DFT results

We ran PBEsol on rhombohedral ordered Ba0.25Ca0.75Ge2 in R32, rhombohedral and found that its V/N is 24 A^3/atom.
When rhombohedral Ir4Se3SF4 in R3m, rhombohedral is calculated with PET-MAD-S 1.6+D3(BJ) (machine-learned potential), the V/N is 17 A^3/atom.
When trigonal BaAg2Te2 in P-3m1, trigonal is calculated with r2SCAN, the V/N is 31 A^3/atom.
We ran PBEsol on orthorhombic MnFeCo2Ni8 in Fmm2, orthorhombic and found that its V/N is 11 A^3/atom.
When orthorhombic InSnF5 in Immm, orthorhombic (+0.75% biaxial strain in the (001) plane) is calculated with r2SCAN, the V/N is 21 A^3/atom.
Experimentally, Ti6O (P-31m) has a volume of 15.43 Å³/atom (diffraction). We ran optB86b-vdW+U on trigonal Ti6O in P-31m, trigonal and found that its V/N is 16 A^3/atom.
When rhombohedral Al5N2PAs2 in R3m, rhombohedral (at 4 GPa) is calculated with r2SCAN, the V/N is 16 A^3/atom.
In the lab, SrCo2P2 (I4/mmm) shows a volume of 16.71 Å³/atom (diffraction). We ran SevenNet-l3i5 (machine-learned potential) on trigonal SrCo2P2 in P3221, trigonal and found that its V/N is 16 A^3/atom.
When monoclinic ordered Sc0.375In0.375Ga0.25N in P2/m, monoclinic (-1.2% biaxial strain in the (010) plane) is calculated with r2SCAN, the V/N is 11 A^3/atom.
When cubic CaLaAuCu in F-43m, cubic is calculated with PBEsol, the V/N is 23 A^3/atom.
We ran PBEsol on monoclinic LaAuSO2 in P21, monoclinic (-1.2% biaxial strain in the (001) plane) and found that its V/N is 20 A^3/atom.
When alpha-ThSi2-type LaGe2 in I41/amd (+1.5% uniaxial strain along [001]) is calculated with HSE06, the V/N is 24 A^3/atom.
When triclinic copper metavanadate (CuV2O6) in P-1, triclinic (-0.5% uniaxial strain along [001]) is calculated with HSE06, the V/N is 13 A^3/atom.
In experiments on ZrNBr (Pmmn), the volume is 21.37 Å³/atom (diffraction). When ZrNBr in Pmmn is calculated with rev-vdW-DF2, the V/N is 22 A^3/atom.
In the lab, Mg2Si (Fm-3m) shows a volume of 21.22 Å³/atom (diffraction). We ran LDA on β-magnesium silicide and found that its V/N is 21 A^3/atom.
We ran OFR2 on rhombohedral ordered Sn0.5Ge0.2Si0.3 in R3m, rhombohedral and found that its V/N is 27 A^3/atom.
We ran HSE06 on rhombohedral ordered Cd0.6Hg0.4S0.8Te0.2 in R3m, rhombohedral and found that its V/N is 27 A^3/atom.
We ran PBEsol on tetragonal NaMnSb in P4/nmm, tetragonal (-0.5% uniaxial strain along [100]) and found that its V/N is 25 A^3/atom.
When tetragonal Sr2As in I4/mmm, tetragonal is calculated with r2SCAN+D4, the V/N is 33 A^3/atom.
When trigonal SrRu2O6 in P-31m, trigonal (-3% biaxial strain in the (0001) plane) is calculated with PBEsol, the V/N is 13 A^3/atom.
We ran PBEsol on AgMnInS3 in P1 (+2% biaxial strain in the (001) plane) and found that its V/N is 23 A^3/atom.
When tetragonal Cs2HfBr5I in I4mm, tetragonal (+2% uniaxial strain along [110]) is calculated with PET-OMat-S (machine-learned potential), the V/N is 41 A^3/atom.
When tetragonal Ag2HgGeTe4 in I-4, tetragonal (+0.75% biaxial strain in the (001) plane) is calculated with HSE06, the V/N is 33 A^3/atom.
When monoclinic NaAlS2 in C2/c, monoclinic is calculated with HSE06, the V/N is 23 A^3/atom.
We ran MACE-MPA-0 (machine-learned potential) on monoclinic ordered CaTiSn0.5Si0.5O5 in C2, monoclinic and found that its V/N is 13 A^3/atom.
When trigonal Rb2AgIrCl6 in P-3m1, trigonal is calculated with HSE06, the V/N is 30 A^3/atom.
We ran AM05 on hexagonal Hf2GeN in P63/mmc, hexagonal and found that its V/N is 15 A^3/atom.
When Ga6AlAsSb6 in Imm2 (-1% uniaxial strain along [100]) is calculated with SG4, the V/N is 27 A^3/atom.
When monoclinic SrGe2P2 in C2/m, monoclinic is calculated with SCAN+rVV10, the V/N is 22 A^3/atom.
We ran PBEsol on Rb4HCl3 in Pm-3m and found that its V/N is 34 A^3/atom.
When tetragonal ZrTi2AgN in P4/mmm, tetragonal is calculated with r2SCAN+D3(BJ)+SOC, the V/N is 15 A^3/atom.
When tetragonal YPdHgGe2 in I-4m2, tetragonal is calculated with PBEsol, the V/N is 19 A^3/atom.